r2SCAN+U run on NaV(HPO4)(PO4) in Pc finished: max. atomic moment = 0.81 μ_B, μ_0M = 0.08 T, min(E_non-FM) − E_FM = 1 meV per magnetic atom
r2SCAN meta-GGA run on Ti2AlC MAX phase in P63/mmc finished: electrical resistivity at 300 K = 11.1 uOhm cm; vs observed: resistivity 39 μΩ cm (300 K)
r2SCAN meta-GGA run on Ni2NbGa in P63/mmc (remark: the magnetic order is undecided) finished: net spin moment = 0.05 Bohr magnetons per atom
r2SCAN meta-GGA run on ZnAlSbTe in R3m, (11-20) facet finished: surface energy per unit area = 0.48 J m-2
r2SCANh run on Ge3P4 in P-43m (remark: without LO-TO splitting) finished: ω_max(Γ) = 381 cm⁻¹
r2SCAN+U, at 300 K with vibrations run on CaNiSi2O6 in C2/c finished: mean atomic volume at T = 300 K including lattice vibrations from r2SCAN with a Hubbard U correction = 11.07 Å³ per atom; vs observed: volume 10.88 Å³/atom (diffraction)
G0W0@r2SCAN run on Pd3Se4 in C2/m, start: r²SCAN finished: inelastic lifetime τ of 2 eV electrons in the G0W0 approximation = 4.2 fs, G0W0 electron inelastic mean free path at 2 eV = 1.4 nm, G0W0 quasiparticle lifetime of holes 2 eV below the Fermi level = 4.8 fs, inelastic mean free path (IMFP) of 2 eV holes from G₀W₀ = 0.92 nm, G0W0 electron inelastic mean free path at 5 eV = 1.6 nm
HSE06 hybrid DFT run on Cu2InGaSe4 in I-42m, temperature: 300 finished: lattice thermal conductivity along the c axis at 300 K (BTE, HSE06) = 5.46 W m⁻¹ K⁻¹
r2SCAN+rVV10 run on KBa4O5 in Immm, (103) surface finished: electron work function = 3.18 eV
r2SCAN meta-GGA run on Ca3Mg4In4 in Immm finished: net spin moment = 0.00 Bohr magnetons per atom
r2SCAN+rVV10 run on InGa2Sb3 in Cc, (010) surface finished: surface energy per unit area = 0.63 J m-2
DFT (PBEsol) run on Co5Rh in Cm, (001) facet finished: surface energy per unit area = 2.65 J m-2
TASK run on Ba4Nb2WO12 in R-3m finished: TASK-calculated energy separation between the lowest direct gap and the fundamental gap = 0.00 eV
r2SCAN meta-GGA run on Rb2K12Se7 in P-6 finished: mass density = 2.65 g/cm3, E_hull (compound itself excluded from the hull) = 34 meV per atom, crystal binding energy relative to isolated atoms = 2.66 eV atom⁻¹
r2SCAN+rVV10 run on Sn3Te in P4/mmm, (110) facet finished: surface energy per unit area = 0.44 J m-2
r2SCAN+DMFT at 600 K with a fixed double counting, paramagnetic, with an assumed rate for phonons run on SmMn4Al8 in I4/mmm finished: DMFT resistivity at 600 K = 113 uOhm cm
r2SCAN meta-GGA run on La3Ge2Cl in Immm, (001) facet finished: surface energy per unit area = 0.78 J m-2
r2SCAN meta-GGA run on Cs3Mo2O7Br in P63/mmc finished: atomic volume = 22.9 Å³ per atom; vs observed: volume 22.49 Å³/atom (293 K, diffraction)
HSEsol run on chalcopyrite MgSiAs2 finished: optical dielectric constant = 8.55, wavenumber of the lowest optical phonon at the Γ point = 81 cm⁻¹, ω_max(Γ) with LO–TO splitting = 431 cm⁻¹
a learned potential, harmonic, on a structure that the potential relaxed and DFT didn't run on Al4CO4 in Cmc21 finished: minimum optical mode frequency at Γ from a machine-learning force field (MLFF, imaginary modes negative) = 160 cm⁻¹, maximum phonon frequency at Γ from a machine-learned interatomic potential (no NAC) = 931 cm⁻¹, lowest vibrational wavenumber among modes that double the unit cell (machine-learned force field, negative when imaginary) = 97 cm⁻¹, most negative phonon frequency (MLIP, 0 if no imaginary modes) = 0 cm⁻¹, highest phonon wavenumber calculated with a machine-learning force field = 962 cm⁻¹, average vibrational frequency calculated with a machine-learned force field = 506 cm⁻¹
DD-RSH-CAM with spin-orbit coupling run on chalcopyrite BeSnP2 finished: calculated lowest direct band-to-band transition energy minus band gap in DD-RSH-CAM = 0.07 eV
r2SCAN+rVV10 run on RbAu3Se2 in P-3m1 finished: heat of formation = -0.44 eV atom⁻¹
r2SCAN+rVV10 run on In3GaSb4 in I-42m finished: bulk modulus B_0 = 48 GPa
r2SCAN+rVV10 run on Ti4Fe in I4/m finished: mass density = 5.34 g/cm3, E_hull (compound itself excluded from the hull) = 45 meV per atom, crystal binding energy relative to isolated atoms = 4.97 eV atom⁻¹, density of states at the Fermi energy = 1.12 per eV per atom